DFT results

[optB88-vdW] Cd2MnNiO4 (space group P3m1, No. 156), 2 + 2 superlattice (remark: not the ground state): net magnetic moment = 0.84 μB per atom
[MACE-MPA-0 (machine-learned potential)] FePdPt2 (space group P4/mmm, No. 123): bulk modulus = 219 GPa
[MACE-MPA-0 (machine-learned potential)] KLaTi2O6 (space group P4/mmm, No. 123): formation energy = -3.20 eV per atom
[optB86b-vdW] HfTiZr2N4 (space group Cm, No. 8), 1 + 1 superlattice: density of states within about 0.4 eV of the Fermi level = 0.382 states/eV per atom
[PBE] VMoSSeTe2 (space group P3m1, No. 156), 1 + 1 superlattice: net magnetic moment = 0.14 μB per atom
[r2SCAN] GaTe, freestanding sheet, two layers, parallel, Te over Te: ionization potential = 5.28 eV
[HSE06] InGaSe2, freestanding sheet, two layers, parallel, Se over In (remark: doubtful): electron affinity = 4.38 eV
[LAK] zinc-blende GaP: shear modulus (Hill average) = 55.96 GPa, Young's modulus (Hill average) = 136.1 GPa, elastic constant C11 = 132.4 GPa, elastic constant C12 = 53.64 GPa, elastic constant C44 = 70.84 GPa, Poisson's ratio (Hill average) = 0.216 [lab value: shear modulus = 56.5 GPa, Young's modulus = 140 GPa, C11 = 143.9 GPa (zinc blende), C12 = 62 GPa, C44 = 70.47 GPa (single crystal, 300 K), Poisson's ratio = 0.31 (single crystal)]
[PBE] AuAgInSn (space group Pmm2, No. 25), 1 + 1 superlattice: density of states within about 0.4 eV of the Fermi level = 0.335 states/eV per atom
[LDA] LiSc (space group P4/nmm, No. 129), 2 + 2 superlattice: density of states within about 0.4 eV of the Fermi level = 1.197 states/eV per atom
[PBE] CoRh (space group P4/mmm, No. 123), 3 + 3 superlattice: volume = 12.6 Å³ per atom
[PBEsol] KNaLi2Te2 (space group Pmma, No. 51), 1 + 1 superlattice: hole mass (harmonic mean over directions) = 0.527 m_e
[PBE] LaScTaNbO8 (space group Cm, No. 8), 1 + 1 superlattice (remark: doubtful: it includes the strain energy of another functional's geometry): formation energy = -3.05 eV per atom
[PET-MAD-S 1.6 (machine-learned potential)] Cd3ZnS2TeSe (space group Pm, No. 6), 1 + 1 superlattice: bulk modulus = 51 GPa
[PBE+D3(BJ)] AgIn (space group C2/m, No. 12): density of states within about 0.4 eV of the Fermi level = 0.329 states/eV per atom
[PBE] MnFeCo6 (space group Pmm2, No. 25), 1 + 1 superlattice (remark: doubtful): volume = 10.9 Å³ per atom
[PBE+D4] BiSbSe3, freestanding sheet, two layers, parallel, Se over Sb (remark: doubtful): electron affinity = 4.91 eV
[PET-OMat-S (machine-learned potential)] Zn2SeTe (space group P3m1, No. 156): shear modulus (Hill average) = 22.56 GPa, Young's modulus (Hill average) = 58.28 GPa, elastic constant C11 = 79.10 GPa, elastic constant C12 = 35.64 GPa, elastic constant C13 = 23.86 GPa, elastic constant C33 = 94.58 GPa
[revTPSS] HfSe2, freestanding sheet: electron affinity = 5.02 eV
[r2SCAN] SnPbSTe (space group Pm, No. 6), 2 + 2 superlattice (remark: doubtful: it includes the strain energy of another functional's geometry): formation energy = -0.42 eV per atom
[PBEsol] SnGeSeS (space group Cm, No. 8), 2 + 2 superlattice: formation energy = -0.32 eV per atom
[PBE+D3(BJ)] Bi2Te3, freestanding sheet, two layers, parallel, Te over a deeper Te: binding energy of the two layers = 0.448 J/m²
[MACE-MPA-0 (machine-learned potential)] NiAuMgZn (space group P4/mmm), 2 + 2 superlattice: formation energy = -0.27 eV per atom
[PBEsol] FeRuSiP (space group Pm, No. 6), 1 + 1 superlattice: density = 7.366 g/cm³, mean distance to the nearest neighbour = 2.286 Å, lattice constant a = 5.438 Å, lattice constant b = 2.945 Å, lattice constant c = 6.082 Å, β of the conventional cell = 90.55 °
[r2SCAN] ScInN2 (space group P3m1), 2 + 2 superlattice: hole mass (harmonic mean over directions) = 0.631 m_e
[LAK] HfIn (space group Pnma): density of states within about 0.4 eV of the Fermi level = 0.544 states/eV per atom
[SevenNet-l3i5 (machine-learned potential)] NaAgAu2O2 (space group Cmme), 1 + 1 superlattice: bulk modulus = 51 GPa
[revPBE+D3] SnSSe, freestanding sheet, two layers, turned 180°, Se over Se (remark: doubtful): ionization potential = 6.58 eV
[PBEsol] defect chalcopyrite HgGa2S4: volume = 22.2 Å³ per atom [lab value: volume = 22.21 Å³/atom (diffraction)]
[PBE] CuPt (space group P4/nmm, No. 129), 2 + 2 superlattice: Drude plasma energy (mean over directions) = 6.439 eV, Drude plasma energy (in the basal plane) = 7.067 eV, Drude plasma energy (along c) = 4.951 eV, resistivity times mean free path, ρλ (mean over directions) = 7.753 10⁻¹⁶ Ω m², resistivity times mean free path, ρλ (in the basal plane) = 6.381 10⁻¹⁶ Ω m², resistivity times mean free path, ρλ (along c) = 13.60 10⁻¹⁶ Ω m²
[PBE] BaSrTiRuO6 (space group P4mm), 1 + 1 superlattice: density = 6.149 g/cm³, mean distance to the nearest neighbour = 2.137 Å, lattice constant a = 3.972 Å, lattice constant c = 8.044 Å, mean distance from Sr to its 12 nearest neighbours = 2.786 Å, mean distance from Ba to its 12 nearest neighbours = 2.855 Å
[MACE-MPA-0 (machine-learned potential)] CsKNa2Au4 (space group Pmmm, No. 47), 3 + 3 superlattice: formation energy = -0.27 eV per atom